Q: What does r²SCAN+U, quasi-harmonic to first order give for CdNiF6 (#148)?
A: The mean linear thermal expansivity α (r2SCAN+U, T = 300 K) is 16.5 ×10⁻⁶ K⁻¹, the average Grüneisen parameter at room temperature (r2SCAN+U) is 0.61, the product of volumetric thermal expansion coefficient and isothermal bulk modulus at room temperature (r2SCAN+U) is 1.66 MPa/K, the thermal expansion coefficient along the a axis at room temperature (r2SCAN+U) is 23.8 ×10⁻⁶ K⁻¹, the r2SCAN+U linear CTE along b at room temperature is 23.8 ×10⁻⁶ K⁻¹ and the linear thermal expansion coefficient αc at room temperature calculated with r²SCAN+U is 2.0 ×10⁻⁶ K⁻¹.

Q: What does r²SCAN+U, quasi-harmonic to first order give for NiAsO3 (P-31m)?
A: The mean linear thermal expansivity α (r2SCAN+U, T = 300 K) is 6.4 ×10⁻⁶ K⁻¹, the average linear CTE (300–1000 K, r2SCAN+U) is 7.8 ×10⁻⁶ K⁻¹, the average Grüneisen parameter at room temperature (r2SCAN+U) is 0.77 and the product of volumetric thermal expansion coefficient and isothermal bulk modulus at room temperature (r2SCAN+U) is 1.88 MPa/K.

Task: estimate the r²SCAN+U, quasi-harmonic to first order result for NaO3 (Imm2).
Answer: mean linear thermal expansivity α (r2SCAN+U, T = 300 K) 42.0 ×10⁻⁶ K⁻¹, average Grüneisen parameter at room temperature (r2SCAN+U) 1.26, product of volumetric thermal expansion coefficient and isothermal bulk modulus at room temperature (r2SCAN+U) 3.08 MPa/K, thermal expansion coefficient along the a axis at room temperature (r2SCAN+U) 66.2 ×10⁻⁶ K⁻¹, r2SCAN+U linear CTE along b at room temperature -0.3 ×10⁻⁶ K⁻¹ and linear thermal expansion coefficient αc at room temperature calculated with r²SCAN+U 60.2 ×10⁻⁶ K⁻¹

Q: What does r²SCAN+U, quasi-harmonic to first order give for V25O32 (#1)?
A: The mean linear thermal expansivity α (r2SCAN+U, T = 300 K) is 6.4 ×10⁻⁶ K⁻¹, the average linear CTE (300–1000 K, r2SCAN+U) is 8.0 ×10⁻⁶ K⁻¹, the average Grüneisen parameter at room temperature (r2SCAN+U) is 1.089 and the product of volumetric thermal expansion coefficient and isothermal bulk modulus at room temperature (r2SCAN+U) is 3.30 MPa/K.

Q: What does r²SCAN+U, quasi-harmonic to first order give for FeCrTeO6 (#102)?
A: The mean linear thermal expansivity α (r2SCAN+U, T = 300 K) is 4.7 ×10⁻⁶ K⁻¹, the average linear CTE (300–1000 K, r2SCAN+U) is 6.3 ×10⁻⁶ K⁻¹, the average Grüneisen parameter at room temperature (r2SCAN+U) is 1.04 and the product of volumetric thermal expansion coefficient and isothermal bulk modulus at room temperature (r2SCAN+U) is 2.89 MPa/K.

Q: What does r²SCAN+U, quasi-harmonic to first order give for MnSb4O12 (#1)?
A: The mean linear thermal expansivity α (r2SCAN+U, T = 300 K) is 5.8 ×10⁻⁶ K⁻¹, the average linear CTE (300–1000 K, r2SCAN+U) is 7.4 ×10⁻⁶ K⁻¹, the average Grüneisen parameter at room temperature (r2SCAN+U) is 0.83 and the product of volumetric thermal expansion coefficient and isothermal bulk modulus at room temperature (r2SCAN+U) is 2.10 MPa/K.

Q: What does r²SCAN+U, quasi-harmonic to first order give for MgVO3 (Cmcm)?
A: The mean linear thermal expansivity α (r2SCAN+U, T = 300 K) is 1.7 ×10⁻⁶ K⁻¹, the average linear CTE (300–1000 K, r2SCAN+U) is 3.4 ×10⁻⁶ K⁻¹, the average Grüneisen parameter at room temperature (r2SCAN+U) is 0.27 and the product of volumetric thermal expansion coefficient and isothermal bulk modulus at room temperature (r2SCAN+U) is 0.58 MPa/K.

Task: estimate the r²SCAN+U, quasi-harmonic to first order result for zircon-type holmium chromate(V).
Answer: mean linear thermal expansivity α (r2SCAN+U, T = 300 K) 3.7 ×10⁻⁶ K⁻¹, average linear CTE (300–1000 K, r2SCAN+U) 4.7 ×10⁻⁶ K⁻¹, average Grüneisen parameter at room temperature (r2SCAN+U) 0.65 and product of volumetric thermal expansion coefficient and isothermal bulk modulus at room temperature (r2SCAN+U) 1.56 MPa/K

Task: estimate the r²SCAN+U, quasi-harmonic to first order result for NiVF6 (#148).
Answer: mean linear thermal expansivity α (r2SCAN+U, T = 300 K) 22.1 ×10⁻⁶ K⁻¹, average Grüneisen parameter at room temperature (r2SCAN+U) 0.58, product of volumetric thermal expansion coefficient and isothermal bulk modulus at room temperature (r2SCAN+U) 1.62 MPa/K, thermal expansion coefficient along the a axis at room temperature (r2SCAN+U) 39.0 ×10⁻⁶ K⁻¹, r2SCAN+U linear CTE along b at room temperature 32.3 ×10⁻⁶ K⁻¹ and linear thermal expansion coefficient αc at room temperature calculated with r²SCAN+U 12.7 ×10⁻⁶ K⁻¹

Q: What does r²SCAN+U+rVV10, quasi-harmonic to first order give for Rb2Mn3Br8 (R-3m)?
A: The mean linear thermal expansivity α (r2SCAN+U, T = 300 K) is 21.6 ×10⁻⁶ K⁻¹, the average Grüneisen parameter at room temperature (r2SCAN+U) is 1.05 and the product of volumetric thermal expansion coefficient and isothermal bulk modulus at room temperature (r2SCAN+U) is 1.28 MPa/K.

Task: estimate the r²SCAN+U, quasi-harmonic to first order result for CaV3O8 (P-1).
Answer: mean linear thermal expansivity α (r2SCAN+U, T = 300 K) 6.2 ×10⁻⁶ K⁻¹, average linear CTE (300–1000 K, r2SCAN+U) 7.4 ×10⁻⁶ K⁻¹, average Grüneisen parameter at room temperature (r2SCAN+U) 0.568 and product of volumetric thermal expansion coefficient and isothermal bulk modulus at room temperature (r2SCAN+U) 1.36 MPa/K

Task: estimate the r²SCAN+U, quasi-harmonic to first order result for Li11Mn13O32 (#12).
Answer: mean linear thermal expansivity α (r2SCAN+U, T = 300 K) 10.2 ×10⁻⁶ K⁻¹, average linear CTE (300–1000 K, r2SCAN+U) 12.9 ×10⁻⁶ K⁻¹, average Grüneisen parameter at room temperature (r2SCAN+U) 1.08 and product of volumetric thermal expansion coefficient and isothermal bulk modulus at room temperature (r2SCAN+U) 3.28 MPa/K

Task: estimate the r²SCAN+U, quasi-harmonic to first order result for orthorhombic perovskite CaCrO3.
Answer: mean linear thermal expansivity α (r2SCAN+U, T = 300 K) 8.8 ×10⁻⁶ K⁻¹, average linear CTE (300–1000 K, r2SCAN+U) 10.5 ×10⁻⁶ K⁻¹, average Grüneisen parameter at room temperature (r2SCAN+U) 1.636 and product of volumetric thermal expansion coefficient and isothermal bulk modulus at room temperature (r2SCAN+U) 4.95 MPa/K

Task: estimate the r²SCAN+U, quasi-harmonic to first order result for 1T-Li2NiO2.
Answer: mean linear thermal expansivity α (r2SCAN+U, T = 300 K) 14.8 ×10⁻⁶ K⁻¹, average linear CTE (300–1000 K, r2SCAN+U) 18.1 ×10⁻⁶ K⁻¹, average Grüneisen parameter at room temperature (r2SCAN+U) 1.468 and product of volumetric thermal expansion coefficient and isothermal bulk modulus at room temperature (r2SCAN+U) 5.27 MPa/K

Task: estimate the r²SCAN+U, quasi-harmonic to first order result for BaMn2O4 (#11).
Answer: mean linear thermal expansivity α (r2SCAN+U, T = 300 K) 13.1 ×10⁻⁶ K⁻¹, average linear CTE (300–1000 K, r2SCAN+U) 14.2 ×10⁻⁶ K⁻¹, average Grüneisen parameter at room temperature (r2SCAN+U) 1.46 and product of volumetric thermal expansion coefficient and isothermal bulk modulus at room temperature (r2SCAN+U) 3.44 MPa/K

Q: What does r²SCAN+U, quasi-harmonic to first order give for Mg2CoV2O8 (#64)?
A: The mean linear thermal expansivity α (r2SCAN+U, T = 300 K) is 8.2 ×10⁻⁶ K⁻¹, the average linear CTE (300–1000 K, r2SCAN+U) is 9.8 ×10⁻⁶ K⁻¹, the average Grüneisen parameter at room temperature (r2SCAN+U) is 1.09 and the product of volumetric thermal expansion coefficient and isothermal bulk modulus at room temperature (r2SCAN+U) is 2.97 MPa/K.

Q: What does r²SCAN+U, quasi-harmonic to first order give for Li4Cr5Ti3O16 (#10)?
A: The mean linear thermal expansivity α (r2SCAN+U, T = 300 K) is 9.4 ×10⁻⁶ K⁻¹, the average linear CTE (300–1000 K, r2SCAN+U) is 11.4 ×10⁻⁶ K⁻¹, the average Grüneisen parameter at room temperature (r2SCAN+U) is 1.266 and the product of volumetric thermal expansion coefficient and isothermal bulk modulus at room temperature (r2SCAN+U) is 3.78 MPa/K.

When VO2 (monoclinic, low-temperature, P21/c) is measured, the linear thermal expansion coefficient is 6.4 10⁻⁶/K (290 to 335 K, average over directions).
Q: What does r²SCAN+U, quasi-harmonic to first order give for vanadium(IV) oxide (VO2) (#5)?
A: The mean linear thermal expansivity α (r2SCAN+U, T = 300 K) is 1.2 ×10⁻⁶ K⁻¹, the average linear CTE (300–1000 K, r2SCAN+U) is 1.7 ×10⁻⁶ K⁻¹, the average Grüneisen parameter at room temperature (r2SCAN+U) is 0.52 and the product of volumetric thermal expansion coefficient and isothermal bulk modulus at room temperature (r2SCAN+U) is 1.43 MPa/K.

Task: estimate the r²SCAN+U, quasi-harmonic to first order result for double perovskite La2NiTiO6.
Answer: mean linear thermal expansivity α (r2SCAN+U, T = 300 K) 7.7 ×10⁻⁶ K⁻¹, average linear CTE (300–1000 K, r2SCAN+U) 8.99 ×10⁻⁶ K⁻¹, average Grüneisen parameter at room temperature (r2SCAN+U) 1.37 and product of volumetric thermal expansion coefficient and isothermal bulk modulus at room temperature (r2SCAN+U) 3.76 MPa/K

In experiments on MnO2 (P42/mnm), the linear thermal expansion coefficient is 8.53 10⁻⁶/K (powder, 298 to 673 K, high-temperature in situ X-ray diffraction in air).
Q: What does r²SCAN+U, quasi-harmonic to first order give for beta-manganese(IV) oxide (#136)?
A: The mean linear thermal expansivity α (r2SCAN+U, T = 300 K) is 4.7 ×10⁻⁶ K⁻¹, the average linear CTE (300–1000 K, r2SCAN+U) is 6.5 ×10⁻⁶ K⁻¹, the average Grüneisen parameter at room temperature (r2SCAN+U) is 1.10 and the product of volumetric thermal expansion coefficient and isothermal bulk modulus at room temperature (r2SCAN+U) is 3.39 MPa/K.

Q: What does r²SCAN+U, quasi-harmonic to first order give for MgNi4O8 (R-3m)?
A: The mean linear thermal expansivity α (r2SCAN+U, T = 300 K) is 6.8 ×10⁻⁶ K⁻¹, the average linear CTE (300–1000 K, r2SCAN+U) is 8.6 ×10⁻⁶ K⁻¹, the average Grüneisen parameter at room temperature (r2SCAN+U) is 0.76 and the product of volumetric thermal expansion coefficient and isothermal bulk modulus at room temperature (r2SCAN+U) is 2.08 MPa/K.